Simulation summary

[r2SCAN] Mg3HgS2Se2 (Cm) (remark: doubtful): orientationally averaged effective hole mass (harmonic average) = 0.753 m_0
[r2SCAN] PtPd5GeSi2 (Amm2): mean atomic volume = 15 Å^3/atom
[r2SCAN] Zr2SrPbO6 (P4/mmm), constrained to the BaSrZr2O6 lattice: mean nearest-neighbour distance = 2.256 Å, ⟨d⟩ from the Pb site to its 12 NNs = 2.975 Å
[PET-MAD-S 1.6 (machine-learned potential)] Sc4InN5 (R-3m): incompressibility = 197 GPa
[PBE] TiO2 (P6222): mean atomic volume = 20 Å^3/atom [measured: TiO2 (P42/mnm): volume = 10.39 Å³/atom (300 K, diffraction)]
[r2SCAN] NiCuRu (P3m1): electronic density of states near the Fermi level (within about 0.2 eV) = 1.127 states/eV per atom, mean magnitude of the group velocity on the Fermi surface = 3.150 10⁵ m/s
[MACE-MPA-0 (machine-learned potential)] CuPdTi2 (Pmm2): wavenumber of the lowest-lying optical phonon at the Brillouin zone centre (negative if imaginary) = 81.68 cm^-1
[PBE+D3] 4H-SiC, under uniaxial strain of +0.8% in the [1-100] direction: energy difference ΔE with respect to the unstrained lattice = 1.009 meV atom⁻¹, σ_uniaxial (tensile > 0) = 3.809 GPa
[r2SCAN] ZrSiS (P4/nmm): wavenumber of the lowest-lying optical phonon at the Brillouin zone centre (negative if imaginary) = 130.9 cm^-1
[PBE] infinite-layer CoCaO2 (P4/mmm), under uniaxial strain of -2% in the [100] direction: net spin moment = 0.5 Bohr magnetons per atom
[HSE06@PBE] AsSbSTe2, 2D sheet, +1.5% in-plane biaxial strain (remark: doubtful): valence band maximum below the vacuum level = 6.1 eV
[PET-OMat-S (machine-learned potential)] Heusler AlPd2Mn (Fm-3m) (remark: without LO-TO splitting): top zone-centre optical mode = 242 cm^-1
[PBE] Ti2Ni2N3F3 (R3), +2% (0001) biaxial strain, out-of-plane dimension fixed (remark: doubtful): me* = 1.54 m_0
[revPBE+D3(BJ)] Al5N2PAs2 (R3m) (remark: doubtful: it includes the strain energy of another functional's geometry): ΔEf = -0.5 eV per atom
[HSE06@PBE] RbAgO (I4/mmm), started as I-4: theoretical minimum direct energy gap = 2.980 eV
[PBE] NiPtW2 (Pmmm): polycrystalline transverse sound velocity = 2.326 km s⁻¹, Debye temperature from elastic constants = 318.3 K
[PBEsol] MnNbC (Pnc2), under uniaxial strain of +3.6% in the [001] direction: electronic density of states near the Fermi level (within about 0.4 eV) = 0.648 states/eV per atom, near-EF spin polarization = 16.60 %, maximum spin magnetic moment on a single atom = 1.706 Bohr magnetons, energy difference ΔE with respect to the unstrained lattice = 10.21 meV atom⁻¹, σ_uniaxial (tensile > 0) = 8.307 GPa
[PBE] ZnCd3Se4 (Cmmm): theoretical electronic band gap = 0.0 eV
[PBE] CoPt3Ge4 (Pm), -1.6% biaxial strain in the (010) plane: distance from platinum to the furthest atom in its first coordination sphere = 3.010 Å, (010) out-of-plane strain = 1.965 %
[PET-OMAD-S (machine-learned potential)] SiGe7 (P3m1), under uniaxial strain of -3% in the [0001] direction: mean atomic volume = 22 Å^3/atom
[PBEsol] AlPO4 (I-4), (001)-plane biaxial strain: +2% (remark: without LO-TO splitting): top zone-centre optical mode = 1100 cm^-1
[PBEsol] Co3La2 (Cmce), (001)-plane biaxial strain: +1%: lattice parameter a = 4.739 Å, lattice parameter b = 10.23 Å, c = 7.517 Å, ρ = 8.286 g cm⁻³, mean nearest-neighbour distance = 2.579 Å, min. La–1NN distance = 2.875 Å [measured: Co3La2 (Cmce): a = 4.853, b = 10.35, c = 7.801 Å (diffraction, on the paper's own axes)]
[WC] Pt4SiPb3 (Pm) (remark: doubtful: it includes the strain energy of another functional's geometry): ΔEf = -0.3 eV per atom
[PBEsol] cubic HfO2 (remark: doubtful: it includes the strain energy of another functional's geometry): ΔEf = -3.6 eV per atom [measured: HfO2 (monoclinic, P21/c): formation enthalpy = -1113 kJ/mol (298 K)]
[HSE06] Pb2ZrTiO6 (I4mm): theoretical electronic band gap = 3.4 eV
[PBE] CuSrP (P63/mmc): ΔEf = -0.8 eV per atom
[MACE-MPA-0 (machine-learned potential)] Al5InN5Sb (P3m1), (0001)-plane biaxial strain: +2%: mean atomic volume = 14 Å^3/atom
[SevenNet-l3i5 (machine-learned potential)] Bi2TlIn (P3m1): mean atomic volume = 43 Å^3/atom
[PBE+D3] GaAlP2 (P-4m2): mean atomic volume = 21 Å^3/atom
[PBE+D3(BJ)] GeSSe (P3m1): lattice parameter a = 3.512 Å, c = 5.841 Å, ρ = 4.889 g cm⁻³, mean nearest-neighbour distance = 2.481 Å [measured: GeSSe (β): density = 3.6 g/cm³ (after shock compression)]
[r2SCAN+D3(BJ)] TiSe2, 2D sheet: workfunction = 5.4 eV
[PBE] Ti2CaSrO6 (P4/mmm): mean atomic volume = 12 Å^3/atom